First-principles data

Formula	Space group	System	Method	Remark	Result	measured
B20 ruthenium monosilicide	-	+0.75% (001) biaxial strain	HSE12s	-	theoretical smallest direct gap 0.822 eV	unstrained RuSi (P213): band gap = 0.26 eV (electrical transport)
LiHfPtTl	F-43m	-	DFT-HSE06	-	theoretical smallest direct gap 2.226 eV; hole mass (harmonic mean over directions) 0.435 m_e; shear modulus (Hill average) 63.98 GPa; Young's modulus (Hill average) 166.5 GPa; elastic constant C11 185.2 GPa; elastic constant C12 116.5 GPa	-
Mg<sub>5</sub>CdS<sub>2</sub>Se<sub>2</sub>Te<sub>2</sub>	P1, No. 1	with the lattice vectors of Mg<sub>5</sub>ZnS<sub>2</sub>Se<sub>2</sub>Te<sub>2</sub>	DFT-HSE06	-	theoretical smallest direct gap 2.765 eV	-
H6O2ICl	R3m	-3% biaxial strain in the (0001) plane, other dimensions held	HSE06+D3	-	theoretical smallest direct gap 5.682 eV; energy relative to the unstrained cell 4.343 meV/atom; mean in-plane stress, positive in tension -1.377 GPa	-
ordered K<sub>0.5</sub>Rb<sub>1.5</sub>PtH<sub>2</sub>	P-4m2, No. 115	ε_[100] = -2.4%, uniaxial	WC	-	theoretical smallest direct gap 1.826 eV	-
ordered Sn<sub>0.25</sub>Ge<sub>0.5</sub>Si<sub>0.25</sub>O<sub>2</sub>	Cmmm, No. 65	-	DFT-r2SCAN	-	theoretical smallest direct gap 2.624 eV	-
NaBiS2	R-3m	on the lattice of NaBiSe2	DD-r2SCANH+SOC	-	theoretical smallest direct gap 1.976 eV	NaBiS2 (alloy, Fm-3m): band gap = 1.4 eV (nanostructure, optical absorption)
MoO<sub>3</sub> (molybdenum trioxide)	P6<sub>3</sub>22, No. 182	-	SCAN	-	theoretical smallest direct gap 0.942 eV	MoO3 (orthorhombic alpha-MoO3, Pnma): smallest direct gap = 3.2 eV (nanostructure, diffuse reflectance spectroscopy)
TiOsIn<sub>2</sub>	F-43m, No. 216	-	CAM-B3LYP	-	theoretical smallest direct gap 2.248 eV	-
ordered Sc<sub>0.5</sub>Al<sub>0.5</sub>N	R3m, No. 160	-3% (11-20) biaxial strain	LAK	-	theoretical smallest direct gap 3.717 eV	-
AlB<sub>4</sub>As<sub>5</sub>	R3m, No. 160	-	HSE03	-	theoretical smallest direct gap 1.475 eV	-
ordered In<sub>0.25</sub>Al<sub>0.75</sub>Sb<sub>0.5</sub>P<sub>0.5</sub>	P3m1, No. 156	-	DFT-HSE06	-	theoretical smallest direct gap 0.821 eV; hole mass (harmonic mean over directions) 0.254 m_e; shear modulus (Hill average) 35.50 GPa; Young's modulus (Hill average) 90.09 GPa; elastic constant C11 115.9 GPa; elastic constant C12 42.98 GPa	-
ordered CdSn<sub>0.5</sub>Si<sub>0.5</sub>N<sub>2</sub>	I-4, No. 82	-	HISS	-	theoretical smallest direct gap 2.826 eV	-
BeCdSnSiP4	I-4	-	DFT-PBEsol	-	theoretical smallest direct gap 1.346 eV	-
NaTaAs<sub>2</sub>	I-42d, No. 122	-	DFT-HSE06	-	theoretical smallest direct gap 1.376 eV	-
ordered ZnS<sub>0.5</sub>Se<sub>0.25</sub>Te<sub>0.25</sub>	P3m1, No. 156	-	M11	-	theoretical smallest direct gap 5.985 eV	-
ordered Ga<sub>0.75</sub>Al<sub>0.25</sub>P<sub>0.5</sub>As<sub>0.5</sub>	R3m, No. 160	-	DFT (LDA)	-	theoretical smallest direct gap 1.083 eV	-
In2Al2N3As	C2	on the lattice of In2Al2N3P	evGW@r2SCAN	-	theoretical smallest direct gap 0.943 eV	-
BaAgAuF6	#5	-	vdW-DF-C09	doubtful: the gap is so narrow that the bands may be crossed or inverted	theoretical smallest direct gap 0.278 eV	-
ordered Sn<sub>0.25</sub>Si<sub>0.25</sub>Ge<sub>0.5</sub>	R3m, No. 160	at a pressure of 1 GPa	DFT-HSE06	doubtful	theoretical smallest direct gap 0.312 eV	-
TlSnF<sub>3</sub>	R-3, No. 148	-	DFT-HSE06	-	theoretical smallest direct gap 4.468 eV	-
orthorhombic antimony selenide	Pnma, No. 62	+2% axial strain along [001] at fixed cross-section	B3PW91	-	theoretical smallest direct gap 1.998 eV	unstrained Sb2Se3 (orthorhombic, Pnma): smallest direct gap = 1.17 eV (298 K)
Rb<sub>2</sub>CdO<sub>2</sub>	Ibam, No. 72	with the lattice vectors of Rb<sub>2</sub>ZnO<sub>2</sub>	BEEF-vdW	-	theoretical smallest direct gap 1.713 eV	-
LiAg<sub>2</sub>In<sub>3</sub>O<sub>6</sub>	C2/m, No. 12	-	DFT-HSE06	-	theoretical smallest direct gap 2.031 eV	-
K<sub>2</sub>CdSnS<sub>4</sub>	I-42m, No. 121	+1.5% (110) biaxial strain, out-of-plane dimension fixed	SCAN0	-	theoretical smallest direct gap 4.119 eV	-
KRbIn2As2O	Cm	-	r2SCANh	-	theoretical smallest direct gap 1.714 eV	-
ordered In<sub>0.5</sub>Ga<sub>0.5</sub>Se	P3m1, No. 156	shear strain of +3% between the [11-20] and [0001] directions	r2SCAN+D3(BJ)	-	theoretical smallest direct gap 0.899 eV	-
Heusler ZrRu<sub>2</sub>Sn	-	-	DFT-HSE06	doubtful	theoretical smallest direct gap 0.576 eV	-
ordered NaSn<sub>0.5</sub>Ge<sub>0.5</sub>Br<sub>3</sub>	R3, No. 146	-	Hartree-Fock	-	theoretical smallest direct gap 7.483 eV	-
Na3ClBr2	P-3m1	-	DFT-HSE06	-	theoretical smallest direct gap 5.403 eV	-
ordered CuAlSe<sub>0.5</sub>S<sub>1.5</sub>	C2, No. 5	ε_[010] = +1%, uniaxial	DFT-HSE06	-	theoretical smallest direct gap 2.836 eV; energy relative to the unstrained cell 0.364 meV/atom; uniaxial stress, positive in tension 0.601 GPa	-
TiOs<sub>2</sub>Pb	Fm-3m, No. 225	-	DFT-HSE06	doubtful	theoretical smallest direct gap 0.566 eV	-